First-principles data

r2SCAN predicts that iron thiogallate (#82) has a volume of 21.2 Å³ per atom. Experiment gives FeGa2S4 (P-3m1) a volume of 19.91 Å³/atom (diffraction). r2SCAN+rVV10 gives Sc3RuBr4 (#87) a volume of 28.4 Å³ per atom. r2SCAN predicts that TaNi4Be (#139) has a volume of 10.9 Å³ per atom. r2SCAN gives MnGa15As15Se (#8) a volume of 23.0 Å³ per atom.